{"compound": "Ta3P5", "space_group": "#63", "method": "DFT-r2SCAN", "remark": "doubtful: this method may have relaxed the cell to another structure than the given one", "volume [Å³/atom]": 19}
{"compound": "Heusler SnCo2Ti", "space_group": "#225", "method": "RPA@PBEsol", "remark": "doubtful: it includes the strain energy of another functional's geometry", "formation energy [eV/atom]": -0.4, "lab value": "formation enthalpy -154 kJ/mol (powder, 298 K, high-temperature direct synthesis calorimetry)"}
{"compound": "L10 CuAu", "system": "+1% uniaxial strain along [100]", "method": "EAM (force field)", "lowest optical phonon at the zone centre (negative if imaginary) [cm⁻¹]": 148.4}
{"compound": "Ga4B2As3Sb3", "space_group": "#156", "system": "+0.5% biaxial strain in the (0001) plane", "method": "MACE-MPA-0 (machine-learned potential)", "remark": "without LO-TO splitting", "highest zone-center phonon [cm-1]": 442}
{"compound": "Sr2GeO4", "space_group": "#11", "system": "at 4 GPa", "method": "G0W0+BSE", "binding energy of the lowest direct exciton [eV]": 0.800, "energy of the lowest bright exciton [eV]": 5.471, "refractive index at 589 nm with excitons": 1.814}
{"compound": "Au8SF6", "space_group": "#148", "method": "DFT-PBEsol", "bulk modulus [GPa]": 89}
{"compound": "monoclinic As2Se3", "space_group": "P21/c", "system": "+2.25% biaxial strain in the (010) plane", "method": "r2SCAN+D3(BJ)", "calculated smallest direct gap [eV]": 1.752, "lab value": "unstrained As2Se3 (phase not stated): smallest direct gap 2.2 eV (single crystal, optical absorption and photoconduction)"}
{"compound": "Cu2Zr8InMg", "space_group": "#139", "method": "HISS", "calculated band gap [eV]": 0.0}
{"compound": "RhMoV2", "space_group": "#123", "method": "DFT-r2SCAN", "density of states within about 0.2 eV of the Fermi level [states/eV per atom]": 1.107, "mean Fermi velocity [10⁵ m/s]": 3.066}
{"compound": "Au4Ca4AsP3", "space_group": "#44", "method": "DFT-PBEsol", "lowest optical phonon at the zone centre (negative if imaginary) [cm⁻¹]": 41.62}
{"compound": "Mo2P3", "space_group": "#187", "system": "+2.25% biaxial strain in the (0001) plane", "method": "HISS", "density of states within about 0.2 eV of the Fermi level [states/eV per atom]": 0.125, "energy relative to the unstrained cell [meV/atom]": 15.51, "mean in-plane stress, positive in tension [GPa]": 7.134}
{"compound": "beta1-AlCu3", "space_group": "#225", "system": "+1% uniaxial strain along [001]", "method": "DFT-PBEsol", "lowest optical phonon at the zone centre (negative if imaginary) [cm⁻¹]": 159.8}
{"compound": "ZrZn2O4", "space_group": "#12", "method": "PBEsol+U", "electron effective mass [m_e]": 0.36}
{"compound": "CaPS2Br", "space_group": "#12", "method": "DD-RSH-CAM", "calculated smallest direct gap [eV]": 1.534}
{"compound": "GaAg2BO4", "space_group": "#82", "method": "SevenNet-0 (machine-learned potential)", "volume [Å³/atom]": 12}
{"compound": "MnNbTa", "space_group": "#74", "method": "DFT-r2SCAN", "formation energy [eV/atom]": 0.1}